Relaxed structures from a DFT study of Ni on Ba's site in BaTiO3 (R3m)

They can include metastable forms and reference structures, such as a clean host or a free molecule. Learned potentials proposed many of the starting structures, and made any amorphous part.

A periodic cell (Ba25NiO78Ti26, atomic moments summing to 1.9 μB), relaxed in r2SCAN:
130
Lattice="-2.8399 11.4772 -4.6628 -8.5196 -1.6396 -9.3255 -5.6797 6.5584 9.3255" pbc="T T T"
O -9.925 4.111 -11.559
O -9.939 9.018 -11.542
Ti -11.36 9.835 -10.66
Ba -8.524 8.194 -9.316
O -8.52 3.236 -9.222
O -9.963 5.746 -9.218
O -11.359 8.164 -9.224
O -12.814 10.679 -9.226
O -9.904 10.68 -9.227
O -7.116 10.675 -9.222
O -14.205 13.101 -9.221
Ti -8.52 1.564 -8.266
Ti -11.355 6.565 -8.241
Ti -8.527 11.47 -8.243
Ba -8.519 4.904 -6.994
Ba -11.353 9.841 -7.003
Ba -5.68 9.839 -6.979
O -8.519 0.001 -6.878
O -9.969 2.466 -6.888
O -7.06 2.474 -6.884
O -11.363 4.891 -6.885
O -5.673 4.902 -6.887
O -12.808 7.399 -6.889
O -9.915 7.394 -6.884
O -7.122 7.392 -6.891
O -8.518 9.815 -6.893
O -12.754 12.312 -6.893
O -9.958 12.315 -6.885
Ti -11.345 3.266 -5.916
Ti -5.683 3.273 -5.909
Ti -8.508 8.201 -5.9
Ti -11.368 13.122 -5.9
Ba -8.514 1.637 -4.652
Ba -11.343 6.564 -4.655
Ba -5.688 6.565 -4.654
Ba -14.192 11.491 -4.651
Ba -8.52 11.467 -4.653
O -5.669 1.622 -4.551
O -9.914 4.113 -4.558
O -7.121 4.115 -4.557
O -4.226 4.124 -4.551
O -8.52 6.534 -4.554
O -12.757 9.033 -4.565
O -9.965 9.031 -4.555
O -7.065 9.039 -4.562
O -4.276 9.025 -4.566
O -11.361 11.45 -4.561
O -5.68 11.461 -4.568
O -15.604 13.946 -4.567
O -9.907 13.948 -4.555
O -12.812 13.957 -4.562
Ti -8.515 4.914 -3.574
Ti -2.835 4.916 -3.564
Ti -11.364 9.842 -3.574
Ti -5.617 9.874 -3.601
Ti -14.264 14.793 -3.6
Ba -11.358 3.281 -2.313
Ba -5.676 3.276 -2.318
Ba -14.198 8.205 -2.315
Ba -8.507 8.205 -2.329
Ba -2.838 8.221 -2.327
Ba -11.379 13.121 -2.329
Ba -5.662 13.104 -2.33
O -4.192 0.834 -2.223
O -2.816 3.231 -2.23
O -8.518 3.256 -2.227
O -10.001 5.749 -2.227
O -4.278 5.744 -2.229
O -7.081 5.751 -2.225
O -11.382 8.142 -2.23
O -5.673 8.16 -2.224
O -12.804 10.666 -2.233
O -9.923 10.667 -2.226
O -7.131 10.683 -2.222
O -4.262 10.658 -2.215
O -14.209 13.077 -2.221
O -8.524 13.097 -2.227
O -12.755 15.601 -2.227
O -12.842 5.709 -2.121
Ti -2.858 1.649 -1.178
Ti -11.34 6.571 -1.18
Ti -5.673 6.565 -1.249
Ti -14.206 11.472 -1.242
Ti -8.518 11.478 -1.247
Ba -8.519 4.911 0.007
Ba -2.83 4.924 0.012
Ba -11.37 9.844 0.008
Ba -5.68 9.839 0.003
Ba -8.522 14.745 0.013
O -4.261 2.46 0.098
O -1.405 2.468 0.093
O -11.355 4.902 0.095
O -5.674 4.879 0.107
O -12.791 7.389 0.094
O -9.935 7.384 0.097
O -7.133 7.391 0.106
O -4.239 7.388 0.105
O -8.527 9.806 0.107
O -12.755 12.312 0.105
O -9.966 12.317 0.109
O -7.085 12.317 0.11
O -11.36 14.736 0.1
Ti -5.686 3.281 1.104
Ti -8.515 8.203 1.099
Ti -11.364 13.118 1.087
Ti -5.671 13.12 1.077
Ba -11.379 6.551 2.331
Ba -5.677 6.557 2.314
Ba -8.525 11.488 2.341
O -7.12 4.113 2.432
O -4.24 4.108 2.436
O -8.52 6.537 2.434
O -9.954 9.031 2.437
O -7.079 9.036 2.433
O -5.687 11.464 2.435
O -9.903 13.993 2.436
O -7.143 13.995 2.439
O -8.522 16.48 2.545
Ti -8.541 4.915 3.412
Ti -5.677 9.855 3.413
Ti -8.521 14.742 3.484
Ba -8.531 8.207 4.675
O -7.076 5.758 4.77
O -4.284 5.756 4.774
O -5.682 8.183 4.767
O -7.125 10.683 4.764
O -8.521 13.116 4.76
Ti -5.679 6.562 5.682
O -7.036 7.349 7.203
Ni -5.681 6.57 8.378

A periodic cell (Ba11NiO36Ti12, atomic moments summing to 1.9 μB), relaxed in r2SCAN with forces of up to 0.13 eV/Å left:
60
Lattice="-5.6797 6.5584 -4.6628 2.8399 8.198 4.6628 5.6797 6.5584 -4.6628" pbc="T T T"
O 1.303 12.362 -7.088
O -2.828 9.832 -6.936
O 1.458 17.269 -6.919
Ti -0.081 13.183 -5.962
Ba 2.835 11.495 -4.682
O -3.005 6.566 -4.636
O 2.813 6.59 -4.627
O -1.409 9.031 -4.593
O 1.382 9.067 -4.593
O 4.248 9.069 -4.636
O -0.002 11.469 -4.627
O 1.452 13.956 -4.627
O 4.23 13.967 -4.606
O 2.844 16.391 -4.581
Ti 5.664 9.788 -3.644
Ti -0.004 9.861 -3.615
Ti 2.846 14.77 -3.609
Ba -2.853 8.227 -2.364
Ba 2.838 8.229 -2.364
Ba 5.706 13.115 -2.358
O -2.832 3.329 -2.316
O -1.45 5.766 -2.318
O 1.374 5.784 -2.274
O 4.232 5.786 -2.258
O -0.014 8.188 -2.255
O 5.656 8.227 -2.272
O -1.44 10.71 -2.266
O 1.446 10.701 -2.261
O 4.232 10.686 -2.276
O -2.825 13.148 -2.286
Ba 0.011 13.134 -2.346
O 2.852 13.112 -2.262
O 4.305 15.619 -2.262
Ba 2.857 18.029 -2.343
O 1.378 15.593 -2.249
Ti -2.831 11.543 -1.281
Ti 2.863 11.484 -1.285
Ti -0.03 16.385 -1.261
Ti 0.083 6.612 -1.21
Ti 5.764 16.278 -1.198
O 1.392 2.504 0.041
O -0.018 4.903 0.049
Ba 2.829 4.93 -0.017
O 1.419 7.392 0.037
O 4.246 7.408 0.038
Ba -0.002 9.858 -0.018
Ba 5.703 9.867 -0.032
O -1.448 12.396 0.04
Ba 2.851 14.78 -0.02
O 2.843 9.824 0.068
O 1.423 12.336 0.059
O 4.325 12.337 0.067
O 7.115 12.377 0.071
Ni -2.03 14.228 0.325
Ti 2.879 8.239 1.13
Ti 5.749 13.135 1.055
Ti 0.169 13.031 1.221
O 4.273 9.05 2.332
O 1.394 9.056 2.346
Ba 2.892 11.468 2.337

A periodic cell (Ba11NiO36Ti12, atomic moments summing to 1.9 μB), relaxed in r2SCAN with forces of up to 0.16 eV/Å left:
60
Lattice="-5.6797 6.5584 -4.6628 2.8399 8.198 4.6628 5.6797 6.5584 -4.6628" pbc="T T T"
Ba -0.008 9.846 -6.981
O 2.856 9.809 -6.901
O -2.823 9.878 -6.933
O 1.446 12.301 -6.892
O 0.013 14.772 -6.885
O 1.459 17.258 -6.876
O -1.395 12.315 -6.844
Ti 0.01 13.117 -5.989
Ba 0.01 6.546 -4.655
Ba 2.842 11.473 -4.65
O 3.024 6.528 -4.633
O -2.792 6.561 -4.604
O 1.434 8.993 -4.569
O -4.236 9.067 -4.589
O 4.28 9.074 -4.57
O 0.036 11.436 -4.561
Ba -2.842 11.477 -4.632
O 1.447 13.971 -4.567
O 4.219 13.964 -4.574
O 2.837 16.414 -4.576
O -1.369 9.043 -4.548
O -1.458 13.952 -4.535
O 1.479 18.939 -4.54
Ti 5.678 9.746 -3.604
Ti 0.001 9.835 -3.574
Ti 2.792 14.726 -3.543
Ba 5.576 13.034 -2.383
Ba -0.018 3.261 -2.305
O 1.436 5.779 -2.279
Ba -2.851 8.182 -2.34
Ba 2.867 8.177 -2.337
Ba -0.038 13.122 -2.319
O 2.816 13.116 -2.253
O -1.359 15.626 -2.273
O -1.371 5.77 -2.233
O 0.009 8.185 -2.219
O -1.456 10.716 -2.238
O 1.435 10.668 -2.226
O 4.209 10.68 -2.225
O 1.405 15.614 -2.24
O 4.317 15.587 -2.232
Ti -0.01 6.552 -1.241
Ti -2.857 11.404 -1.169
Ti 2.793 11.454 -1.221
Ti -0.074 16.294 -1.176
Ti 5.661 16.415 -1.217
Ni 7.627 14.256 -0.664
Ba -0.003 9.825 0.024
Ba 5.664 9.83 0.014
O 0.02 4.896 0.075
O 1.444 7.396 0.123
O 2.826 9.833 0.099
O -1.354 12.281 0.098
O 1.408 12.323 0.087
O 4.319 12.334 0.101
Ti 2.831 8.203 1.097
Ti -0.073 13.131 1.069
Ti 5.657 13.031 1.202
O 1.478 9.034 2.491
O 2.772 6.661 2.566

A periodic cell (Ba11NiO36Ti12, charge +1, net moment 1 μB), relaxed in HSE06 with forces of up to 0.13 eV/Å left:
60
Lattice="-5.6797 6.5584 -4.6628 2.8399 8.198 4.6628 5.6797 6.5584 -4.6628" pbc="T T T"
O -2.781 9.87 -6.96
Ba -0.021 9.877 -6.994
O 2.879 9.757 -6.898
O 1.451 12.305 -6.891
O 0.018 14.774 -6.876
O 1.478 17.278 -6.85
O -1.373 12.324 -6.802
Ti 0.024 13.119 -6.039
Ba 2.826 11.477 -4.668
Ba -0.013 6.54 -4.646
O -2.774 6.569 -4.63
O 1.456 8.963 -4.575
O -4.216 9.05 -4.614
O 4.273 13.924 -4.637
O 1.461 13.986 -4.557
O 2.829 16.441 -4.584
O 1.558 19.053 -4.58
O -1.347 9.047 -4.544
O 4.281 9.095 -4.539
O 0.054 11.41 -4.539
Ti 5.642 9.744 -3.63
Ti -0.041 9.855 -3.593
Ti 2.674 14.741 -3.464
Ti 2.725 4.835 -3.393
Ba 5.482 12.985 -2.455
Ba -0.048 3.273 -2.302
O 1.488 5.754 -2.314
Ba -2.867 8.184 -2.333
Ba 2.862 8.163 -2.337
Ba -0.067 13.116 -2.32
O 2.806 13.106 -2.272
O 1.476 15.573 -2.293
O -1.307 15.659 -2.269
O -1.354 5.769 -2.236
O 0.019 8.163 -2.221
O -1.456 10.721 -2.248
O 1.437 10.666 -2.203
O 4.177 10.671 -2.198
O 4.351 15.569 -2.223
Ti -0.128 6.627 -1.208
Ti -2.869 11.349 -1.152
Ti 2.756 11.432 -1.238
Ti 5.588 16.443 -1.207
Ti -0.158 16.316 -1.127
Ni 7.446 14.133 -0.799
Ba 2.819 4.927 0.021
Ba -0.037 9.82 0.017
Ba 5.625 9.835 0.011
O 5.948 14.697 0.022
O 0.028 4.841 0.099
O 1.453 7.399 0.149
O 2.786 9.839 0.134
O -1.304 12.274 0.107
O 1.411 12.342 0.096
O 4.349 12.342 0.105
O 4.194 7.412 0.174
Ti -0.062 13.134 1.023
Ti 2.808 8.203 1.071
O 2.759 6.712 2.625
O 1.533 8.963 2.625

A periodic cell (Ba11NiO36Ti12, net moment 2 μB), relaxed in HSE06 with forces of up to 0.14 eV/Å left:
60
Lattice="-5.6797 6.5584 -4.6628 2.8399 8.198 4.6628 5.6797 6.5584 -4.6628" pbc="T T T"
Ba 0.009 9.859 -6.988
O -2.852 9.79 -6.871
O 2.821 9.864 -6.925
O -1.445 12.319 -6.876
O -0.019 14.777 -6.881
O 1.493 17.295 -6.868
O 1.371 12.331 -6.832
Ti -0.027 13.129 -6.036
Ba 2.834 11.471 -4.668
Ba 0.013 16.398 -4.66
O -3.016 6.514 -4.607
O 2.787 6.55 -4.595
O 4.241 9.073 -4.587
O 2.855 16.41 -4.558
O -1.432 8.994 -4.54
O 1.352 9.042 -4.533
O -0.034 11.41 -4.543
O -1.445 13.971 -4.534
O 1.482 13.996 -4.542
O 4.23 13.977 -4.545
Ti 5.651 9.752 -3.652
Ti 0.009 9.814 -3.597
Ti 2.877 14.738 -3.595
Ba -2.877 8.162 -2.362
Ba 2.835 8.185 -2.358
Ba 0.118 13.052 -2.426
O -1.427 5.773 -2.254
Ba 5.727 13.102 -2.332
O 1.357 5.772 -2.214
O -0.012 8.163 -2.196
O -1.453 10.7 -2.196
O 1.466 10.679 -2.211
O 4.226 10.684 -2.21
O 2.856 13.097 -2.223
O 1.357 15.607 -2.208
O 4.285 15.62 -2.217
O -2.757 13.208 -2.08
O -1.47 15.59 -2.14
Ti 0.005 6.526 -1.267
Ti 2.901 11.463 -1.259
Ti -2.819 11.404 -1.206
Ti 5.736 16.292 -1.238
Ti 0.029 16.421 -1.239
Ni -1.933 14.252 -0.658
Ba 2.828 4.917 0.002
Ba 0.022 9.817 -0.005
Ba 2.83 14.741 -0.005
O 1.386 2.543 0.116
O -0.033 4.898 0.099
O 1.478 7.378 0.145
O 2.86 9.813 0.117
O 1.347 12.334 0.118
O 4.28 12.325 0.113
O 7.021 12.296 0.124
O -1.466 12.387 0.149
Ti 5.745 13.148 1.029
Ti 2.872 8.198 1.067
Ti 0.026 13.014 1.167
Ba 2.867 11.448 2.342
O 1.338 9.072 2.389

A periodic cell (Ba11NiO36Ti12, charge -1, net moment 1 μB), relaxed in HSE06:
60
Lattice="-5.6797 6.5584 -4.6628 2.8399 8.198 4.6628 5.6797 6.5584 -4.6628" pbc="T T T"
O -2.857 9.726 -6.854
O 2.847 9.743 -6.856
O -1.421 12.25 -6.864
O 1.416 12.25 -6.874
O 1.442 17.185 -6.872
O -0.004 14.698 -6.827
Ti -0.005 13.071 -6.021
Ba -2.853 11.441 -4.674
Ba 2.842 11.442 -4.672
Ba -0.009 16.375 -4.656
O -0.006 11.402 -4.551
O 1.376 18.797 -4.573
O -2.795 6.488 -4.548
O 2.79 6.491 -4.543
O -4.266 8.965 -4.513
O -1.387 9.001 -4.543
O 1.382 9.011 -4.537
O 4.27 8.972 -4.504
O 1.463 13.907 -4.546
O 4.238 13.919 -4.531
O 2.839 16.302 -4.52
Ti -0.017 9.818 -3.603
Ti 5.674 9.798 -3.557
Ti 2.822 14.716 -3.606
Ba 2.833 18.007 -2.36
Ba -2.863 8.176 -2.338
Ba 2.849 8.161 -2.34
O -2.853 12.999 -2.286
Ba -0.031 13.095 -2.341
Ba 5.693 13.1 -2.323
O -1.381 5.761 -2.19
O 1.374 5.759 -2.185
O -0.005 8.156 -2.204
O -1.455 10.644 -2.214
O 4.231 10.634 -2.216
O 1.46 10.655 -2.215
O 2.844 13.045 -2.212
O -1.42 15.516 -2.189
O 1.37 15.548 -2.21
O 4.307 15.565 -2.196
Ti -0.01 6.575 -1.261
Ti -2.849 11.515 -1.277
Ti 2.824 11.464 -1.26
Ti 5.686 16.357 -1.251
Ti -0.028 16.35 -1.249
Ni 0.002 1.2 -0.739
Ba -0.003 9.83 0.003
Ba 2.836 14.728 -0.008
O 0.001 4.804 0.14
O 1.435 7.382 0.13
O 4.205 7.373 0.113
O 2.836 9.775 0.133
O -1.382 12.243 0.089
O 1.378 12.295 0.095
O 4.31 12.296 0.111
Ti -0.106 13.14 1.021
Ti 5.769 13.139 1.019
Ti 2.835 8.166 1.072
Ba 2.83 11.611 2.217
O 1.412 8.972 2.484

A periodic cell (Ba11NiO36Ti12, charge -2), relaxed in HSE06 with forces of up to 0.15 eV/Å left:
60
Lattice="-5.6797 6.5584 -4.6628 2.8399 8.198 4.6628 5.6797 6.5584 -4.6628" pbc="T T T"
O -2.893 9.717 -6.862
O -1.43 12.221 -6.884
O 1.398 12.265 -6.86
O -0.034 14.708 -6.858
O 1.473 17.187 -6.869
O 2.829 9.759 -6.845
Ti -0.067 13.093 -6.001
Ba 2.822 11.48 -4.658
Ba 0 16.383 -4.658
O -2.807 6.5 -4.555
O 1.355 18.799 -4.577
O 2.782 6.505 -4.52
O -1.425 9.007 -4.518
O 1.341 8.994 -4.522
O 4.141 9.105 -4.472
O -0.016 11.392 -4.542
O 1.455 13.94 -4.543
O 4.235 13.927 -4.516
O 2.852 16.327 -4.521
Ti 5.611 9.745 -3.602
Ti -0.04 9.8 -3.592
Ti 2.786 14.767 -3.55
O -1.19 15.355 -2.456
Ba -0.048 3.459 -2.404
Ba -2.882 8.17 -2.312
Ba 2.812 8.166 -2.299
O -2.838 13.004 -2.298
Ba 0.02 13.045 -2.349
Ba 5.693 13.105 -2.332
Ba 2.822 17.994 -2.329
O -1.401 5.786 -2.168
O 1.355 5.777 -2.164
O -0.023 8.176 -2.188
O 1.47 10.639 -2.188
O 4.234 10.644 -2.165
O -1.441 10.651 -2.196
O 2.847 13.031 -2.197
O 1.49 15.529 -2.224
O 4.35 15.555 -2.19
Ti -2.847 11.506 -1.276
Ti -0.024 6.604 -1.205
Ti 2.846 11.454 -1.239
Ti -0.075 16.337 -1.223
Ti 5.711 16.367 -1.219
Ba 2.799 4.891 -0.012
O 4.196 7.3 0.008
Ba -0.002 9.825 0.037
Ba 2.827 14.728 0.007
O 1.329 2.394 0.113
O 1.416 7.385 0.139
O -1.397 12.254 0.108
O 1.35 12.306 0.121
O 4.283 12.313 0.127
O -0.011 4.819 0.157
O 2.845 9.781 0.173
Ti -0.127 13.15 1.044
Ti 5.754 13.136 1.031
Ti 2.89 8.177 1.125
O 1.435 9.011 2.531
Ni 3.243 9.241 3.485

A periodic cell (Ba11NiO36Ti12, charge -2), relaxed in HSE06 with forces of up to 0.14 eV/Å left:
60
Lattice="-5.6797 6.5584 -4.6628 2.8399 8.198 4.6628 5.6797 6.5584 -4.6628" pbc="T T T"
O -2.829 9.78 -6.889
O -1.408 12.259 -6.864
O 1.416 12.251 -6.883
O 1.443 17.18 -6.869
O 2.854 9.751 -6.849
O 0.001 14.711 -6.824
Ti 0.004 13.085 -6.007
Ba 2.855 11.464 -4.666
O -2.782 6.493 -4.567
O 0.002 11.414 -4.551
O -1.463 13.922 -4.573
O 1.47 13.894 -4.588
O 2.854 16.31 -4.557
Ba -0.012 16.377 -4.622
O 1.379 18.798 -4.579
O 2.778 6.483 -4.532
O -4.319 8.976 -4.51
O -1.362 9.019 -4.539
O 1.4 9.014 -4.53
O 4.258 8.961 -4.495
O 4.264 13.912 -4.549
Ti -0.007 9.83 -3.592
Ti 5.666 9.781 -3.552
Ti 2.757 14.762 -3.561
Ba 0.011 3.424 -2.424
Ba 2.84 18.006 -2.359
Ba 2.841 8.147 -2.322
Ba -2.855 8.172 -2.32
O -2.856 12.98 -2.294
Ba -0.028 13.118 -2.335
Ba 5.69 13.105 -2.336
O 1.472 15.479 -2.324
O -1.389 5.763 -2.19
O 1.367 5.761 -2.178
O -0.005 8.168 -2.208
O -1.446 10.649 -2.226
O 4.219 10.621 -2.2
O 1.451 10.656 -2.213
O 2.854 13.024 -2.216
O 4.311 15.57 -2.198
Ti -2.845 11.498 -1.278
Ti 2.837 11.452 -1.257
Ti -0.022 6.604 -1.219
Ti -0.017 16.389 -1.169
Ti 5.673 16.356 -1.235
Ni -0.058 1.155 -0.777
Ba 2.816 4.91 -0.017
Ba -0.006 9.818 0.013
Ba 2.844 14.723 -0.003
O 1.427 7.367 0.119
O 2.822 9.776 0.123
O -1.371 12.249 0.096
O 1.377 12.295 0.111
O 4.306 12.286 0.106
O -0.012 4.798 0.15
Ti -0.085 13.14 1.028
Ti 5.769 13.106 1.041
Ti 2.884 8.186 1.105
O 4.158 8.906 2.41
O 1.364 8.963 2.462

A periodic cell (Ba11NiO36Ti12), relaxed in HSE06 with forces of up to 0.13 eV/Å left:
60
Lattice="-5.6797 6.5584 -4.6628 2.8399 8.198 4.6628 5.6797 6.5584 -4.6628" pbc="T T T"
Ba -0.002 9.876 -6.995
O -2.884 9.749 -6.86
O 2.787 9.873 -6.945
O 1.489 17.302 -6.862
O 1.368 12.33 -6.8
Ti -0.042 13.133 -6.047
Ba 2.84 11.474 -4.664
Ba 0.022 16.395 -4.651
O -3.019 6.541 -4.55
O 2.775 6.548 -4.605
O 4.228 9.09 -4.601
O -1.438 8.983 -4.534
O 1.347 9.037 -4.532
O -0.036 11.388 -4.546
O -1.446 13.96 -4.521
O 1.5 14.017 -4.547
O 4.236 13.993 -4.544
O 2.874 16.43 -4.545
Ti 0.003 9.796 -3.593
Ti 5.643 9.757 -3.649
Ti 2.896 14.77 -3.594
Ba 0.195 13.012 -2.484
Ba 2.832 8.194 -2.36
O -1.439 5.776 -2.257
Ba -2.893 8.178 -2.35
Ba 5.725 13.11 -2.335
O 4.214 5.749 -2.214
O 1.348 5.774 -2.211
O -0.016 8.161 -2.197
O 5.647 8.222 -2.217
O -1.459 10.717 -2.19
O 1.477 10.665 -2.2
O 4.236 10.679 -2.201
O 2.872 13.082 -2.222
O 1.348 15.592 -2.189
O 4.268 15.621 -2.219
O -2.81 13.216 -2.077
O -1.484 15.511 -2.074
Ti 0.002 6.529 -1.258
Ti 2.92 11.464 -1.251
Ti 5.728 16.314 -1.251
Ti -2.831 11.436 -1.212
Ti 0.03 16.406 -1.205
Ni -1.688 14.1 -0.826
Ba 2.827 4.91 0.002
Ba 0.037 9.827 -0.013
Ba 2.844 14.738 -0.011
O 1.384 2.573 0.125
O -0.043 4.909 0.096
O 1.477 7.375 0.136
O 2.881 9.806 0.146
O 4.261 12.318 0.113
O 6.993 12.273 0.129
O 1.328 12.352 0.126
O -1.488 12.468 0.109
Ti 5.737 13.163 1.019
Ti 2.864 8.181 1.08
Ti 0.031 13.057 1.18
Ba 2.861 11.441 2.348
O 1.31 9.092 2.367

A periodic cell (Ba11NiO36Ti12), relaxed in HSE06 with forces of up to 0.12 eV/Å left:
60
Lattice="-5.6797 6.5584 -4.6628 2.8399 8.198 4.6628 5.6797 6.5584 -4.6628" pbc="T T T"
Ba 0.001 9.874 -6.992
O -2.878 9.755 -6.86
O 2.79 9.873 -6.942
O -0.031 14.778 -6.883
O 1.49 17.297 -6.86
O 1.369 12.331 -6.801
Ti -0.041 13.133 -6.047
Ba 2.836 11.473 -4.664
Ba 0.022 16.395 -4.65
O -3.01 6.541 -4.555
O 2.777 6.547 -4.604
O 4.229 9.086 -4.6
O -1.437 8.986 -4.534
O 1.348 9.035 -4.532
O -0.038 11.391 -4.542
O -1.442 13.959 -4.526
O 1.498 14.014 -4.541
O 4.239 13.99 -4.545
O 2.875 16.428 -4.544
Ti 5.643 9.757 -3.652
Ti 0.002 9.797 -3.596
Ti 2.896 14.769 -3.596
Ba 0.182 13.02 -2.471
Ba 2.829 8.194 -2.358
O -1.439 5.774 -2.255
Ba -2.893 8.177 -2.349
Ba 5.725 13.108 -2.337
O 4.218 5.75 -2.217
O 1.348 5.773 -2.214
O -0.018 8.162 -2.198
O -1.456 10.713 -2.192
O 1.479 10.669 -2.2
O 4.24 10.677 -2.205
O 2.871 13.081 -2.221
O 1.351 15.593 -2.193
O 4.269 15.619 -2.218
O -2.807 13.208 -2.091
O -1.485 15.53 -2.088
Ti 0.003 6.53 -1.26
Ti 2.923 11.463 -1.253
Ti -2.828 11.43 -1.214
Ti 5.73 16.309 -1.249
Ti 0.032 16.408 -1.212
Ni -1.747 14.134 -0.788
Ba 2.824 4.912 0.001
Ba 0.038 9.829 -0.012
Ba 2.837 14.738 -0.01
O 1.383 2.569 0.125
O -0.043 4.91 0.095
O 1.479 7.379 0.135
O 2.881 9.807 0.141
O 1.331 12.349 0.124
O 4.263 12.319 0.113
O 6.998 12.275 0.128
O -1.49 12.453 0.121
Ti 5.741 13.162 1.019
Ti 2.868 8.184 1.074
Ti 0.035 13.048 1.178
Ba 2.863 11.44 2.347
O 1.313 9.089 2.371

A periodic cell (Ba11NiO36Ti12, charge +2, net moment 2 μB), relaxed in DD-RSH-CAM with forces of up to 0.10 eV/Å left:
60
Lattice="-5.6797 6.5584 -4.6628 2.8399 8.198 4.6628 5.6797 6.5584 -4.6628" pbc="T T T"
Ba 0.048 9.873 -6.953
O 2.804 9.868 -6.975
O -2.856 9.785 -6.907
O -1.45 12.294 -6.913
O -0.023 14.759 -6.903
O 1.482 17.259 -6.883
O 1.363 12.329 -6.764
Ti -0.047 13.133 -6.052
Ti -2.722 8.331 -5.863
Ba 0.046 6.564 -4.664
Ba 0.02 16.374 -4.654
O 2.812 6.543 -4.623
O -1.504 8.936 -4.568
O 4.235 9.054 -4.624
Ba -2.831 11.466 -4.647
Ba 2.849 11.478 -4.633
O 2.894 16.493 -4.557
O 1.334 9.042 -4.524
O -0.057 11.374 -4.52
O 1.512 14.047 -4.512
O 4.222 13.99 -4.534
Ti 5.652 9.728 -3.69
Ti 2.899 14.722 -3.554
Ti 0.1 9.867 -3.515
Ti -2.671 4.813 -3.352
Ba 2.856 8.202 -2.375
Ba 0.14 13.056 -2.421
Ba 5.708 13.081 -2.355
O -1.449 5.763 -2.284
Ba -2.877 8.159 -2.321
O 1.35 5.775 -2.221
O -0.021 8.138 -2.192
O -1.475 10.724 -2.177
O 1.423 10.658 -2.236
O 4.198 10.683 -2.207
O 2.863 13.093 -2.23
O 1.333 15.601 -2.176
O 4.291 15.616 -2.214
O -2.819 13.254 -2.071
O -1.535 15.47 -2.088
Ti 0.08 6.565 -1.239
Ti -2.884 11.326 -1.211
Ti 2.945 11.489 -1.226
Ti 5.757 16.248 -1.222
Ni -2.056 14.303 -0.752
Ba 0.035 9.815 -0.004
O 1.371 2.49 0.075
O -0.027 4.858 0.09
O 1.448 7.358 0.098
O 4.211 7.396 0.116
O 2.865 9.796 0.121
O 1.365 12.342 0.135
O 4.286 12.31 0.075
O 7.05 12.31 0.099
O -1.437 12.698 0.072
O -0.357 14.61 0.085
Ti 2.854 8.193 1.021
Ti 5.788 13.151 1.013
Ba 2.898 11.441 2.339
O 1.335 9.058 2.383

A periodic cell (Ba11NiO36Ti12, charge +1, net moment 1 μB), relaxed in DD-RSH-CAM with forces of up to 0.15 eV/Å left:
60
Lattice="-5.6797 6.5584 -4.6628 2.8399 8.198 4.6628 5.6797 6.5584 -4.6628" pbc="T T T"
O -2.784 9.872 -6.958
Ba -0.019 9.875 -6.995
O 2.876 9.747 -6.886
O 1.45 12.312 -6.896
O 0.022 14.769 -6.882
O -1.362 12.329 -6.804
O 1.488 17.273 -6.844
Ti 0.032 13.121 -6.046
Ba 2.831 11.474 -4.673
O -2.776 6.571 -4.634
O -4.215 9.048 -4.62
O 1.454 8.967 -4.573
O 4.276 13.921 -4.635
O 1.469 13.99 -4.559
O 2.832 16.437 -4.583
O 1.55 19.045 -4.574
O -1.339 9.05 -4.539
O 4.29 9.086 -4.537
O 0.055 11.403 -4.537
Ti 5.655 9.733 -3.641
Ti -0.033 9.853 -3.596
Ti 2.677 14.748 -3.475
Ti 2.717 4.843 -3.394
Ba 5.483 12.981 -2.455
Ba -0.055 3.276 -2.308
O 1.486 5.75 -2.307
Ba -2.859 8.189 -2.337
Ba 2.863 8.166 -2.337
Ba -0.067 13.117 -2.331
O 2.807 13.104 -2.272
O 1.473 15.571 -2.299
O -1.307 15.661 -2.263
O -1.349 5.777 -2.231
O 0.019 8.157 -2.217
O -1.457 10.719 -2.243
O 1.435 10.669 -2.202
O 4.164 10.678 -2.186
O 4.351 15.574 -2.217
Ti -0.122 6.631 -1.212
Ti -2.861 11.351 -1.162
Ti 2.749 11.433 -1.243
Ti 5.584 16.438 -1.201
Ti -0.151 16.321 -1.141
Ni 7.464 14.141 -0.773
Ba 2.824 4.928 0.016
Ba -0.038 9.825 0.02
Ba 5.621 9.835 0.006
Ba 2.823 14.74 0.01
O 5.913 14.693 0.036
O 0.028 4.828 0.11
O 1.453 7.401 0.149
O 2.778 9.834 0.138
O -1.306 12.285 0.108
O 1.4 12.348 0.097
O 4.347 12.344 0.119
O 4.185 7.423 0.174
Ti -0.063 13.145 1.013
Ti 2.804 8.2 1.07
O 2.761 6.688 2.607
O 1.523 8.959 2.626

A periodic cell (Ba11NiO36Ti12, charge -1, net moment 1 μB), relaxed in DD-RSH-CAM with forces of up to 0.12 eV/Å left:
60
Lattice="-5.6797 6.5584 -4.6628 2.8399 8.198 4.6628 5.6797 6.5584 -4.6628" pbc="T T T"
O 2.841 9.737 -6.85
O -1.417 12.251 -6.872
O 1.415 12.251 -6.88
O 1.445 17.186 -6.873
O -2.846 9.722 -6.845
O -0.001 14.693 -6.827
Ti -0.002 13.069 -6.029
Ba 2.839 11.444 -4.672
Ba -0.009 16.378 -4.661
O -2.793 6.488 -4.552
O -0.008 11.391 -4.552
O 1.373 18.795 -4.577
O 2.788 6.489 -4.545
O -4.282 8.987 -4.52
O -1.386 9.002 -4.536
O 1.379 9.008 -4.528
O 4.282 8.997 -4.509
O 1.472 13.911 -4.543
O 4.236 13.925 -4.525
O 2.837 16.293 -4.514
Ti -0.016 9.813 -3.607
Ti 5.677 9.809 -3.564
Ti 2.827 14.716 -3.603
Ba -0.027 13.095 -2.351
Ba 2.838 17.999 -2.361
Ba -2.861 8.179 -2.342
Ba 2.855 8.163 -2.343
O -2.853 12.999 -2.294
Ba 5.693 13.095 -2.32
O -1.376 5.765 -2.179
O 1.368 5.769 -2.176
O -0.006 8.158 -2.202
O 4.225 10.634 -2.21
O -1.46 10.652 -2.219
O 1.465 10.657 -2.209
O 2.845 13.037 -2.205
O -1.401 15.533 -2.205
O 1.366 15.547 -2.205
O 4.313 15.561 -2.191
Ti -0.01 6.582 -1.262
Ti -2.848 11.52 -1.286
Ti 2.827 11.46 -1.265
Ti -0.02 16.348 -1.255
Ti 5.681 16.358 -1.252
Ni -0.005 1.113 -0.717
Ba 2.825 4.889 -0.017
Ba -0.012 9.84 -0.007
Ba 2.836 14.712 0
O 1.434 7.393 0.132
O 4.195 7.377 0.116
O 2.83 9.776 0.139
O -1.377 12.244 0.082
O 1.374 12.294 0.105
O 4.313 12.296 0.121
O -0.001 4.812 0.153
Ti -0.1 13.14 1.01
Ti 5.767 13.136 1.01
Ti 2.834 8.169 1.067
Ba 2.835 11.596 2.242
O 1.388 8.988 2.465
